Simulation summary

Within DFT (r2SCAN), Au2BaCaZn2 (P-3m1, trigonal) (remark: without LO-TO splitting) is found to have a top zone-centre optical mode of 185 cm^-1.
Within DFT (LDA), Zn2GeO4 (Imma) is found to have a ΔHf of -1.8 eV per atom.
BaSe2Te (P4mm, tetragonal) (-2% biaxial strain parallel to (001)) was studied in hybrid DFT (HSE06), where its calculated electronic band gap equals 0.0 eV.
WZ indium phosphide (uniaxially strained by +0.75% along [1-100]) was studied in SCAN+rVV10, where its calculated minimum vertical band gap equals 1.046 eV. Experiment gives InP (P63mc) a band gap of 1.42 eV (nanostructure, 300 K, photoluminescence).
ZrTaAlC (P-6m2) was studied in DFT-PBEsol, where its lowest zone-center optical phonon frequency (negative if imaginary) equals 65.71 cm^-1, its 300 K lattice-scattering resistivity in the basal plane equals 30.91 μΩ-cm, its phonon contribution to the c-axis resistivity at 300 K equals 46.51 μΩ-cm, its electron-phonon coupling constant λ equals 0.413 and its electron mean free path λ (300 K) equals 6.163 nm.
Within DFT (r2SCAN), IrRuW2 (P4/mmm, tetragonal) (remark: without LO-TO splitting) is found to have a top zone-centre optical mode of 219 cm^-1.
Br6GeInRb (P312, trigonal) was studied in DFT-PBEsol, where its lowest zone-center optical phonon frequency (negative if imaginary) equals 15.96 cm^-1, its direction-averaged optical dielectric constant equals 3.641 and its polarization-averaged long-wavelength refractive index equals 1.908.
Within MACE-MPA-0 (machine-learned potential), BaCu3O4 (Cmmm, orthorhombic) is found to have a lowest zone-center optical phonon frequency (negative if imaginary) of 100.1 cm^-1.
Within rVV10, CGePb10 (P3m1, trigonal) is found to have a calculated electronic band gap of 0.0 eV.
ZnCd4SSeTe3 (Cm) (on the lattice of Mg4ZnSSeTe3) was studied in DFT-PBEsol, where its lowest zone-center optical phonon frequency (negative if imaginary) equals 28.49 cm^-1.
Hf2O8SiSn (Cmm2, orthorhombic) was studied in DFT-PBEsol, where its ΔHf equals -2.8 eV per atom.
CdHgZn2Se4 (R3m) was studied in DFT-PBEsol (remark: doubtful: the gap is so narrow that the bands may be crossed or inverted), where its calculated minimum vertical band gap equals 0.035 eV.
AlO (aluminum monoxide) (Immm, orthorhombic) was studied in DSH, where its calculated minimum vertical band gap equals 3.723 eV.
beta-silicon nitride (+2.25% [0001]/[1-100] shear strain) was studied in DD-RSH-CAM, where its calculated electronic band gap equals 7.0 eV. Experimentally, unstrained Si3N4 (amorphous) has a band gap of 5.0 eV (stoichiometric).
CaPt6B2 (P6/mmm) was studied in optB86b-vdW, where its ΔHf equals -0.5 eV per atom.
Within PET-OMAD-S (machine-learned potential), ordered ZnS0.5Se0.5 (P-4m2, tetragonal) is found to have a mean atomic volume of 21 Å^3/atom.
NaLi2As (Fm-3m) was studied in DFT-PBEsol, where its total (electronic + ionic) dielectric constant equals 16.
Within rSCAN, LiMgAlO3 (Imm2) is found to have a calculated minimum vertical band gap of 6.117 eV.
MoS8W2Zr (P3m1, trigonal) (lattice parameters set to W2TiMoS8 values) was studied in DFT (LDA), where its electronic DOS in a window of about ±0.4 eV centered on the Fermi energy equals 0.140 states/eV per atom.
α-GeTe (R3m) was studied in TPSSh, where its calculated minimum vertical band gap equals 1.131 eV.
SSe2TeZr2 (Pm, monoclinic) (uniaxially strained by +1.6% along [001]) was studied in BEEF-vdW, where its mean atomic volume equals 29 Å^3/atom.
Within B1WC, PbO (lead(II) oxide) (Imm2, orthorhombic) (+1.6% biaxial strain parallel to (001)) is found to have a calculated electronic band gap of 2.0 eV. In experiments on unstrained PbO (litharge (α, tetragonal), P4/nmm), the band gap is 1.9 eV.
Within DFT-PBEsol, Li4Zn4AsP3 (Cm) is found to have a ΔHf of -0.5 eV per atom.
V2O5 (vanadium pentoxide) (P-1, triclinic) (uniaxially strained by -2% along [100]) was studied in rVV10, where its unit cell dimension b equals 6.643 angstrom, its ρ equals 3.321 g cm⁻³, its largest O–ligand distance in the first coordination shell equals 2.027 angstrom and its average lateral strain equals 0.295 %. In experiments on unstrained V2O5 (rhombic, Pmmn), the density is 3.357 g/cm³ (291 K).
Within r2SCAN+D3(BJ)-ATM, NaPdPS4 (I4/mcm) is found to have a ΔHf of -0.7 eV per atom.
Cs2BrIF2 (I4mm) was studied in DFT-PBEsol, where its mean atomic volume equals 32 Å^3/atom.
AuNbTa (P4/nmm, tetragonal) was studied in DFT-PBEsol, where its stiffness matrix element C33 equals 300.6 GPa, its stiffness matrix element C44 equals 46.02 GPa, its ħω_p (directional average) equals 4.811 eV, its Drude ħω_p (ab-plane component) equals 4.951 eV, its ħω_p,c equals 4.518 eV and its bulk resistivity × MFP, directional mean equals 10.69 10⁻¹⁶ Ω m².
Ge2STe (Cm) (+1.5% biaxial strain in the (100) plane, other dimensions held) was studied in DFT (LDA), where its E(ε) − E(0) equals 4.192 meV/atom and its average in-plane stress (tensile positive) equals 2.018 GPa.
Within hybrid DFT (HSE06), LaO8Ta2Y (P2, monoclinic) ((001) in-plane biaxial strain of +2.4%, no out-of-plane cell relaxation) is found to have a calculated minimum vertical band gap of 5.781 eV.
Within DFT-PBEsol, Al6BP7 (R3m) is found to have a mean atomic volume of 19 Å^3/atom.
AgAsO4Zn (I-4, tetragonal) (-0.75% biaxial strain parallel to (001)) was studied in DFT-PBEsol, where its E(ε) − E(0) equals 0.353 meV/atom and its average in-plane stress (tensile positive) equals -0.524 GPa.
Within r2SCAN+D3(BJ), C2HgN2S2 (P21/c) (remark: without LO-TO splitting) is found to have a top zone-centre optical mode of 2191 cm^-1. Measurements on C2HgN2S2 (C2/m) find a highest zone-centre phonon of 2112 cm⁻¹ (Raman spectroscopy).